Calculated properties

Compound; Symmetry; Case; Functional; Result; experiment
monoclinic K₂PbGeI₆; Pc; -; HSE06; calculated E_g^dir 2.52 eV; -
tetragonal BaZnSbP; P4/nmm; -; r2SCAN+rVV10; "solar absorptivity of a planar surface 54 %; plasmonic figure of merit −ε′/ε″ at 633 nm 0.00; reflectance R at λ = 633 nm 37 %"; -
tetragonal ThNBr; P4/nmm; start: r²SCAN; G0W0 from r2SCAN; "minimum direct G0W0 band gap (r2SCAN starting point) 4.59 eV; E_g,dir − E_g (G0W0 on r2SCAN) 0.34 eV"; -
ThH2Br2; P-3m1; -; r2SCAN's harmonic phonons; "band gap shift due to zero-point motion in a fixed cell, with phonons from r2SCAN -270 meV; phonon-induced bandgap shift ΔE_g at T = 300 K (r2SCAN phonons, no thermal expansion) -465 meV"; -
orthorhombic Nd₃Bi₇; Cmmm; -; PBEsol, fully quasi-harmonic; full-QHA α_V/3 at 300 K (PBEsol) 18.7 ×10⁻⁶ K⁻¹; -
MgIn2; I4/mmm; wavelength: 633, thickness: 10; PBEsol, from the optical spectrum; intraband plasma energy ħω_p 9.18 eV; -
trigonal KNa₂S; P3̄m1; -; PBEsol; resistivity of a square wire of width 8 nm at 300 K 35.0 micro-ohm cm; -
Mg3BiN; Pm-3m; -; r2SCAN+rVV10; "crystallographic density D_x 5.83 g cm⁻³; E_hull (compound itself excluded from the hull) -30 meV/atom; cohesive energy of the solid 3.22 eV per atom"; -
trigonal Na₂TlNb₃O₉; P3c1; -; r²SCAN; ε_∞ (r2SCAN) 5.35; -
rhombohedral RbGeI3; R3m; -; r2SCAN, of the electrons alone, at long wavelengths; "optical anisotropy Δn 0.002; refractive index n 2.672"; -
BeGa2O4; P21/m; -; r²SCAN; "conduction-band density of states effective mass 0.37 mₑ; minimum directional electron effective mass 0.36 mₑ; largest principal value of the conduction-band effective mass tensor 0.41 mₑ; energy separation to the next conduction band at the CBM 2.16 eV; hole density-of-states effective mass 6.76 mₑ; smallest principal effective mass of holes 2.23 mₑ"; -
LiCuBrCl; R3m; -; the Bethe-Salpeter equation (on r2SCAN's bands); "S_1 exciton binding energy (BSE) 0.429 eV; energy of the first bright exciton relative to the lowest singlet exciton 0.000 meV; total oscillator strength per unit volume of the lowest-energy bright exciton 0.61 per nm³; first bright exciton's oscillator strength in its most strongly absorbed polarisation 0.9 per nm³"; -
trigonal MgZn₂P₂; P3̄m1; -; HSE06, on the structure from r2SCAN; high-frequency dielectric constant (HSE06) 10.13; -
cubic Mn₃As₂; Pn3̄m; -; r²SCAN; net magnetic moment μ 0.00 μB/atom; Mn3As2 (C2/m): net moment 0.198 μB/atom (in a field of 10 kOe, at a low temperature, by magnetometry, on a powder)
hexagonal Tl₃BO₃; P6₃/m; -; r²SCAN; calculated E_gap 1.65 eV; -
monoclinic LuRuIr₂B₄; P2₁/m; -; PBEsol; "current spin polarization P (majority minus minority) 0.0 %; ratio of the highest to the intermediate plasma energy ħω_p 1.9"; -
cubic perovskite ScRh₃B; -; -; isotropic Eliashberg theory in PBEsol; T_c (isotropic Migdal–Eliashberg) 0.0 K; -
CaGa2N2; P-6m2; -; a calculation of effective masses (r2SCAN on HSE06's structure, without spin-orbit coupling); "smallest principal effective mass of holes 0.14 mₑ; hole effective mass in the heaviest direction 3.16 mₑ; energy separation between the highest and second-highest valence bands at the VBM k-point 1.35 eV; minimum CB to CB+1 separation ΔE_min around the CBM 1.94 eV; minimum VB1–VB2 splitting over states near the VBM 1.25 eV"; -
triclinic NaLiW₂N₂F₈; P1; -; r²SCAN; net magnetic moment μ 0.00 μB/atom; -
hexagonal YbZnGe; P6₃mc; -; r²SCAN; ΔH_f -0.65 eV per atom; -
monoclinic MgSb₂O₄; P2₁/c; -; r²SCAN; "conduction-band density of states effective mass 1.30 mₑ; minimum directional electron effective mass 0.42 mₑ; largest principal value of the conduction-band effective mass tensor 2.50 mₑ; energy separation to the next conduction band at the CBM 0.82 eV; hole density-of-states effective mass 2.66 mₑ; smallest principal effective mass of holes 1.15 mₑ"; -
trigonal GeMoAsTe₂; P3̄m1; -; HSE06 with spin-orbit coupling; "difference between the direct and fundamental band gaps (HSE06+SOC) 0.36 eV; HSE06 energy gap without minus with spin-orbit interaction 0.06 eV"; -
monoclinic GaO(OH); P2₁/m; -; r2SCAN+rVV10; V/N 8.7 Å³/atom; GaO(OH) (Pnma): volume 8.22 Å³/atom (293 K, diffraction)
RbIO2F2; Pca21; -; r2SCAN+rVV10; V/N 18.0 Å³/atom; -